Computed values

NHS2F6 [P1] was studied in rev-vdW-DF2, where its formation energy from the elements equals -1.26 eV per atom.
Within r2SCAN meta-GGA, Ti₄MnGa₃ [I4/mcm, No. 140] is found to have a net magnetic moment μ of 0.04 μB/atom.
GdNi [Pm-3m, No. 221] was studied in r2SCAN meta-GGA, where its cell volume per atom equals 19.5 Å³ per atom. In experiments on GdNi (Cmcm), the volume is 20.66 Å³/atom (diffraction).
Within r2SCAN+rVV10, NbMoO₃Cl₅ [Cm, No. 8] is found to have a cell volume per atom of 23.1 Å³ per atom.
Within r2SCAN+U, Rb₂Mn₂HCl₅ [P4/mmm, No. 123] is found to have a crystallographic density Dx of 3.20 g cm⁻³ and a decomposition energy (negative if stable) of 29 meV atom⁻¹.
Within r2SCAN+rVV10, ThHf2O6 [P321] is found to have a formation energy from the elements of -3.78 eV per atom.
ScMgCu [P-62m, No. 189] (no spin) was studied in r2SCAN meta-GGA, where its crystallographic density Dx equals 3.95 g cm⁻³, its cohesive energy per atom equals 3.36 eV per atom and its electronic DOS g(EF) equals 0.83 per eV per atom.
calcium ferrite-type NaV₂O₄ was studied in r2SCAN+U, where its crystallographic density Dx equals 4.43 g cm⁻³ and its decomposition energy (negative if stable) equals -5 meV atom⁻¹.
BaTaPN4 [I-4] was studied in HSE06 hybrid DFT, where its computed min. direct gap equals 3.84 eV.
Within HSE06+D3, Na₄BiO₄Cl [C2/m, No. 12] is found to have a cell volume per atom of 14.1 Å³ per atom.
Within DFT (PBEsol), ZrNbCo₂Sn₂ [P-4m2, No. 115] is found to have a cell volume per atom of 17.9 Å³ per atom.
Within HSE06 hybrid DFT, rhombohedral lanthanum oxyfluoride is found to have a formation energy from the elements of -4.01 eV per atom. In experiments on it, the formation enthalpy is -1211 kJ/mol, or -4.184 eV/atom (powder, 298 K, oxide melt drop solution calorimetry).
Within r2SCAN meta-GGA, RaPa₂O₆ [P-3m1, No. 164] is found to have a cell volume per atom of 15.3 Å³ per atom.
Within r2SCAN+U, cadmium ferrite (CdFe₂O₄) is found to have a computed band gap of 2.40 eV. Experiment gives CdFe2O4 (Fd-3m) a band gap of 2.3 eV (n-type).
Fe₂(O₂)(P₂O₇) [P-1, No. 2] was studied in r2SCAN+U, where its net magnetic moment μ equals 0.00 μB/atom.
LiErS₂ [R-3m, No. 166] was studied in r2SCAN meta-GGA, where its crystallographic density Dx equals 4.97 g cm⁻³ and its decomposition energy (negative if stable) equals -66 meV atom⁻¹.
Within DFT (PBEsol), ThIr₂P₂ [P4/nmm, No. 129] is found to have a bulk modulus of 223 GPa, a modulus of rigidity (G) of 82 GPa and a modulus of elasticity in tension of 219 GPa.
Within r2SCAN meta-GGA, LiMnNiGe [F-43m, No. 216] is found to have a net magnetic moment μ of 1.04 μB/atom.
Within r2SCAN meta-GGA, Rb₂FeF₅ [P4/mmm, No. 123] is found to have a net magnetic moment μ of 0.00 μB/atom.
β-iron(II) molybdate was studied in r2SCAN+U, where its crystallographic density Dx equals 4.33 g cm⁻³ and its decomposition energy (negative if stable) equals 19 meV atom⁻¹. Measurements on it find a density of 4.368 g/cm³ (β (MnMoO4 type, monoclinic), X-ray density).
Within r2SCANh, pyrochlore lutetium stannate is found to have a net magnetic moment μ of 0.00 μB/atom.
RbBiS2 [R-3m] was studied in r2SCAN meta-GGA, where its cell volume per atom equals 28.8 Å³ per atom.
TiCrAs [P4/nmm, No. 129] was studied in r2SCAN meta-GGA, where its cell volume per atom equals 15.0 Å³ per atom.
cubic barium yttrium tantalate was studied in HSE06 hybrid DFT, where its computed min. direct gap equals 5.00 eV, its crystallographic density Dx equals 7.07 g cm⁻³ and its decomposition energy (negative if stable) equals -63 meV atom⁻¹. Experiment gives it a band gap of 4.6 eV (powder, diffuse reflectance).
Within r2SCAN+U, LiCdVF6 [P-31c] (remark: the magnetic order is undecided) is found to have a net magnetic moment μ of 0.22 μB/atom.
LTO La₂NiO₄ was studied in r2SCAN+U, where its maximum magnetic moment on an individual atom equals 1.61 Bohr magnetons, its saturation magnetization equals 0.00 T and its E(lowest non-FM order) − E(FM) equals -120 meV per magnetic atom. Measurements on it find an ordered moment of 1.7 μB (for Ni, roughly, by neutron diffraction).
Within r2SCAN meta-GGA, KGdS₂ [R-3m, No. 166] is found to have a cell volume per atom of 26.5 Å³ per atom. In experiments on it, the volume is 26.20 Å³/atom (303 K, diffraction).
Within r2SCAN meta-GGA, Lu₃Os [Pnma, No. 62] is found to have a formation energy from the elements of -0.32 eV per atom.
Co2CrAsO6 [R3] was studied in r2SCAN+U, where its formation energy from the elements equals -1.65 eV per atom.
FeRuO₄ [Cmmm, No. 65] was studied in r2SCAN+U, where its crystallographic density Dx equals 5.82 g cm⁻³, its decomposition energy (negative if stable) equals -17 meV atom⁻¹ and its electronic DOS g(EF) equals 0.13 per eV per atom.
K2PdAs2 [Cmcm] was studied in HSE06 hybrid DFT, where its computed band gap equals 1.53 eV.
lithium uranate (Li₂UO₄) [Pbam, No. 55] was studied in r2SCAN meta-GGA, where its computed band gap equals 2.31 eV.